Simulation summary

CuLiNaF6 (space group P312); DFT (PBEsol); DOS near E_F (about ±0.4 eV) 0.350 states/eV per atom; spin polarization P close to the Fermi level 76.53 %; highest spin moment of any atom 0.496 μ_B
LaIr2In9 (space group P6/mmm); DFT (PBEsol); DOS near E_F (about ±0.4 eV) 0.433 states/eV per atom
C12H16Cl2AgN4O8 (space group P-1); r2SCAN+D3(BJ); DOS near E_F (about ±0.4 eV) 0.066 states/eV per atom
Ti6O (space group P-31c), +2% biaxial strain in the (0001) plane; BLYP; DOS near E_F (about ±0.4 eV) 0.938 states/eV per atom
PbSi7C3Ge5 (space group R3m), at 12 GPa; r2SCAN+SOC; DOS near E_F (about ±0.4 eV) 0.103 states/eV per atom
Sr2Mg2ZnAu3Ga4 (space group Cm); MS-B86bl (remark: doubtful); DOS near E_F (about ±0.4 eV) 0.334 states/eV per atom
Al6MnLa (space group P4/mmm), no spin; WC; DOS near E_F (about ±0.4 eV) 0.805 states/eV per atom
Sr2CaMgCu4Sb4 (space group C2/m); DFT (r2SCAN); DOS near E_F (about ±0.4 eV) 0.088 states/eV per atom
Al2Fe9Si (space group P-3m1); hybrid DFT (HSE06); DOS near E_F (about ±0.4 eV) 0.446 states/eV per atom; spin polarization P close to the Fermi level -43.06 %; highest spin moment of any atom 2.998 μ_B
Mo2As2P (space group Cm); hybrid DFT (HSE06); DOS near E_F (about ±0.4 eV) 0.209 states/eV per atom
Ti2Co8Zn3InGa2 (space group I4/mmm); DFT (r2SCAN); DOS near E_F (about ±0.4 eV) 0.415 states/eV per atom
Pd5Pt2Co (space group I4/mmm), no spin; DFT (LDA); DOS near E_F (about ±0.4 eV) 1.926 states/eV per atom
Ta4ReWMnCu (space group Pmm2); WC; DOS near E_F (about ±0.4 eV) 0.572 states/eV per atom
Bi3FeO7 (space group C2221); LDA+U (remark: not the ground state); DOS near E_F (about ±0.4 eV) 0.315 states/eV per atom; spin polarization P close to the Fermi level 28.82 %; highest spin moment of any atom 3.390 μ_B
GaAlPd5Ca (space group Fmm2); MS2; DOS near E_F (about ±0.4 eV) 0.339 states/eV per atom
HfPt3Se6Te2 (space group P3m1); DFT (LDA); DOS near E_F (about ±0.4 eV) 0.310 states/eV per atom
Fe2InSi (space group P4/mmm), spins ferromagnetic; PBEsol+SOC; DOS near E_F (about ±0.4 eV) 0.976 states/eV per atom; highest spin moment of any atom 0.744 μ_B; largest orbital moment magnitude on any atom 0.040 μ_B
Ca7Bi3O2 (space group I4/mmm), +2.4% biaxial strain in the (001) plane, other dimensions held; r2SCAN+D3(BJ); DOS near E_F (about ±0.4 eV) 0.424 states/eV per atom; ΔE vs. the undeformed cell 10.84 meV per atom; average of the two in-plane principal stresses (tension taken as positive) 2.712 GPa
ZnCo3Mn5Nb3 (space group P3m1), +1.5% uniaxial strain along [0001]; DFT (PBEsol); DOS near E_F (about ±0.4 eV) 1.175 states/eV per atom; spin polarization P close to the Fermi level -3.70 %; highest spin moment of any atom 0.715 μ_B; ΔE vs. the undeformed cell 2.299 meV per atom; σ (uniaxial, tension positive) 4.125 GPa
IrMnLiO6 (space group P-31m); DFT (PBEsol) (remark: doubtful: the average over energy may be far from the value at the Fermi level itself, and can even change the other way); DOS near E_F (about ±0.4 eV) 0.622 states/eV per atom
In5AgY6 (space group Cmmm); DFT (r2SCAN); DOS near E_F (about ±0.4 eV) 0.570 states/eV per atom
AuAgV4S8 (space group Cm), at 3 GPa; DFT (PBEsol); DOS near E_F (about ±0.4 eV) 0.568 states/eV per atom
Rh5NiMo4Mg2 (space group I4/mmm); DFT (r2SCAN); DOS near E_F (about ±0.4 eV) 0.636 states/eV per atom
Cu4Ni (space group P42/m), at 8 GPa; MS1; DOS near E_F (about ±0.4 eV) 0.484 states/eV per atom
Ta2W2S7Te (space group P3m1); r2SCAN+D3(BJ); DOS near E_F (about ±0.4 eV) 0.343 states/eV per atom
spinel Cr2CuSe4, -0.75% uniaxial strain along [111]; DFT (PBEsol); DOS near E_F (about ±0.4 eV) 0.347 states/eV per atom; spin polarization P close to the Fermi level 66.91 %; highest spin moment of any atom 2.757 μ_B; ΔE vs. the undeformed cell 0.308 meV per atom; σ (uniaxial, tension positive) -0.638 GPa; vs experiment: unstrained Cr2CuSe4 (Fd-3m): ordered moment 2.64 μB (single crystal, for Cr, polarized neutron diffraction)
Sc2CoNiZn2 (space group Pmna); DFT (r2SCAN); DOS near E_F (about ±0.4 eV) 0.731 states/eV per atom; E − E(Pmma ordering) -0.666 meV per atom
RhIr3CaBa (space group R-3m); BLYP; DOS near E_F (about ±0.4 eV) 1.096 states/eV per atom
Sn2Co (space group Fddd); vdW-DF2; DOS near E_F (about ±0.4 eV) 0.599 states/eV per atom
TaMo3Se8 (space group P-6m2), -1.6% biaxial strain in the (0001) plane; LDA+SOC; DOS near E_F (about ±0.4 eV) 0.217 states/eV per atom
Sn3Zr2Se10 (space group C2/m), -1.6% uniaxial strain along [010]; DFT (LDA); DOS near E_F (about ±0.4 eV) 0.179 states/eV per atom; ΔE vs. the undeformed cell 2.120 meV per atom; σ (uniaxial, tension positive) -1.732 GPa
VZr2HfN4 (space group C2), no spin; hybrid DFT (HSE06); DOS near E_F (about ±0.4 eV) 0.273 states/eV per atom; energy relative to the ferromagnetically initialized configuration 1142 meV per V atom